First-principles data

crystal	symmetry	system	functional	calculated Eg [eV]	measured
ordered Mg₀.₅Zn₀.₅O	P4̄m2, tetragonal	+1.6% biaxial strain in the (100) plane	PBEsol	1.79	Mg0.5Zn0.5O (alloy, P63mc): band gap = 4.5 eV (film)
ScGaN2	P3m1	-3% biaxial strain in the (0001) plane	PBE	2.38	-
alpha-CaF₂	-	at 20 GPa	PBE0@PBE	11.37	CaF2 (Fm-3m) at ambient pressure: band gap = 12.5 eV
B2 ZnCu	-	at 8 GPa	PBE+D3	0.00	ZnCu (Pm-3m) at ambient pressure: band gap = 0 eV (metallic, no gap)
NaAg2	Fd-3m	+1.5% biaxial strain in the (001) plane	LDA (VWN)	0.00	unstrained NaAg2 (Fd-3m): band gap = 0 eV (a metal, no gap)
AlB2As3	I-4m2	-	HSE06@PBE	1.29	-
wurtzite SiGe	P63mc	-	PBE	0.36	Si0.5Ge0.5 (alloy, amorphous): optical gap = 1.45 eV (film, hydrogenated a-Si,Ge:H, about 50 at.% Ge, glow discharge, Tauc plot)
TiCl₂	Fm3̄m, cubic	-	rSCAN	1.77	-
HfSiS₄	I4₁/amd, tetragonal	-	PBE	1.54	-
MgGeN₂	P3m1, trigonal	+1.6% biaxial strain in the (0001) plane, other dimensions held	WC	0.00	MgGeN2 (Pna21): band gap = 4.28 eV (film, optical transmittance)
rock-salt BaS	Fm-3m	-0.75% biaxial strain in the (111) plane	PBE0	3.93	unstrained BaS (Fm-3m): band gap = 4.0 eV
B3 BeSe	-	at 12 GPa	PBEsol	2.18	BeSe (F-43m) at ambient pressure: band gap = 4.2 eV
ScInAlN3	P3m1	-	GW (G0W0 from PBEsol)	2.88	-
α-Zr	-	at 3 GPa	PBE	0.00	Zr (P63/mmc) at ambient pressure: band gap = 0 eV (a metal, no gap)
Na2Te	Fm-3m	at 2 GPa	HSE06	3.13	-
Mg₂CaSb₂	C2/m, monoclinic	-	HSE03	1.15	-
AlBN2	P-4m2	+4.5% biaxial strain in the (001) plane	HSE06@PBE	4.04	-
AlAs	-	+4.5% uniaxial strain along [001], other dimensions held	PBE0	2.71	unstrained AlAs (F-43m): band gap = 2.16 eV (298 K)
rock-salt NaF	-	at 6 GPa	LDA	6.83	NaF (Fm-3m) at ambient pressure: band gap = 11.5 eV (approximate value)
CaGeO₃	R3̄c, rhombohedral	-	HSE06@PBE	4.65	-
zinc-blende CdSe	F4̄3m, cubic	-1.6% biaxial strain in the (001) plane	HSE06@PBE	1.35	unstrained CdSe (zincblende, F-43m): band gap = 1.7 eV (300 K)
ordered Ga₀.₂₅Al₀.₇₅N	I4̄2m, tetragonal	-4.5% biaxial strain in the (100) plane, other dimensions held	HSE06@PBE	4.60	Ga0.25Al0.75N (alloy, wurtzite, P63mc): band gap = 5.25 eV (film, 300 K, deep-UV photoluminescence)
1T-SnSSe	-	+3% biaxial strain in the (0001) plane, other dimensions held	PBEsol+D3(BJ)	0.44	SnSSe (alloy, P-3m1): band gap = 1.59 eV (nanostructure, diffuse reflectance)
Ga₃P₂Sb	I4̄m2, tetragonal	-	PBE0@PBE	1.92	Ga3P2Sb (alloy, F-43m): band gap = 1.7 eV (film, spectroscopic ellipsometry)
PtLi	P6̄m2, hexagonal	-	PBE	0.00	-
B1 SrS	-	-	HSE06+D3(BJ)	3.39	band gap = 4.1 eV
CaO	-	on the lattice of CdO	WC	3.52	unstrained CaO (Fm-3m): band gap = 7.0 eV
ordered Ga₀.₅Al₀.₅N	P3m1, trigonal	-	HSE06@PBE	4.21	-
TaZrC₂	P4/mmm, tetragonal	-	SCAN	0.00	-
SnAgAuPd₂	P3m1, trigonal	on the lattice of Pd2AuInSn	r²SCAN+SOC	0.00	-
Al₂RuNb	I4̄m2, tetragonal	-	WC	0.00	-
ZnBeSe₂	R3m, rhombohedral	+0.5% biaxial strain in the (0001) plane	r2SCAN	2.89	-